Simulation summary

Crystal	Symmetry	System	Theory	Remark	Theoretical smallest direct gap [eV]	experiment
CdTeMoO₆	-	nanosheet	DFT-PBE	-	3.231	-
tetragonal B₂PN	P-4m2	-	DFT-HSE06	-	1.486	-
HfZrO4	R-3m	at 6 GPa	AM05	-	3.663	-
rhombohedral ordered PbS₀.₇₅Se₀.₂₅	R-3m	(0001) plane strained biaxially by -1%	DFT-PBE	doubtful: the gap is so narrow that the bands may be crossed or inverted	0.236	-
AsCl₃	-	nanosheet	DFT-HSE06	-	4.102	-
SnSSe	-	sheet, +1.5% uniaxial strain in its plane, at right angles to a shortest lattice vector	HSE06@PBE	-	1.618	-
rhombohedral ZrAl₂MgO₆	R32	under 1.5 GPa	DFT-PBE	-	3.753	-
trigonal Nb₂TaNa₃O₉	P-3m1	(0001) plane strained biaxially by +3%	HSE06@PBE	-	3.699	-
cubic PbCsBr₃	-	-	DFT-r2SCAN	-	2.048	-
rhombohedral Y₂La₄O₉	R3	(0001) plane strained biaxially by +1%	B3LYP+D3(BJ)-ATM	-	5.933	-
Ga3AlN4	Pm	-1.5% biaxial strain in the (001) plane	HSE06@PBE	-	3.847	Ga3AlN4 (alloy, P63mc): band gap = 3.95 eV (film, 106 nm, 300 K, spectroscopic ellipsometry)
BN	F-43m	-	HSEsol	-	10.57	BN (hexagonal (layered), P63/mmc): smallest direct gap = 6.42 eV (film, 300 K, photocurrent excitation spectroscopy)
orthorhombic SnCN₂H₅Br₃	Amm2	-	HSE06@PBE	-	1.375	-
ordered Zr₀.₅Ti₀.₅Se₂	-	nanosheet, biaxially strained in plane by +1%	HSEsol	-	0.432	-
tetragonal YOCl	P4/nmm	(001) plane strained biaxially by +1.5%	HSE06@PBE	-	6.657	-
tetragonal AlGa₂As₂Sb	I-4m2	-	DFT-HSE06	-	0.953	-
trigonal ordered ZnS₀.₅Se₀.₅	P3m1	-	HSE06@PBE	-	2.408	-
orthorhombic ZnSiO₃	Ibam	initial symmetry C2/c	HSE06+D4	-	5.422	-
rutile GeO₂	-	-	HSE06@PBE	-	2.965	band gap = 4.6 eV (rutile, single crystal, spectroscopic ellipsometry)
beta-GaSe	P6₃/mmc	-	PBE+D3(BJ)	-	0.848	smallest direct gap = 1.97 eV (powder, diffuse reflectance)
cubic Ca₂SbPO₆	Fm-3m	-	DFT (LDA)	-	3.152	-
rhombohedral ordered In₀.₅Ga₀.₅N	R-3m	-	DFT-PBEsol	-	0.625	In0.5Ga0.5N (alloy, wurtzite, P63mc): band gap = 1.75 eV (film, 295 K, optical absorption)
monoclinic AgP₂NbSe₆	C2	-	DFT (LDA)	doubtful: the gap is so narrow that the bands may be crossed or inverted	0.190	-
rhombohedral TiBaO₃	R3m	-1% axial strain in the [0001] direction	DFT-HSE06	-	4.362	unstrained TiBaO3 (tetragonal, P4mm): smallest direct gap = 3.13 eV (single crystal, 298 K, from k^2 extrapolation, optical absorption edge)
CsCl-type RbI	Pm-3m	-	HSE06@PBE	-	4.466	RbI (rocksalt, Fm-3m): band gap = 6.1 eV
PtTiS₂Se₂	-	nanosheet	DFT-HSE06	-	0.811	-
tetragonal SnTiSr₂O₆	I4/m	-	HSE03	-	4.173	-
monoclinic ordered Sn₀.₇₅Ge₀.₂₅O	Cm	-	HSE06@PBE	-	2.573	-
rhombohedral ordered K₀.₅Li₀.₅TaO₃	R3	(0001) plane strained biaxially by +2.4%	rev-vdW-DF2	-	2.674	-
monoclinic Rb₃Ge₃Br₂ClI₆	Cm	(001) plane strained biaxially by +1.5%	HSE06@PBE	-	0.934	-
RbNaPb2Cl6	P4/mmm	-	HSEsol	-	2.227	-
orthorhombic ordered In₀.₅Al₀.₅P₀.₅Sb₀.₅	Pmm2	-	PBE0@PBE	-	1.285	-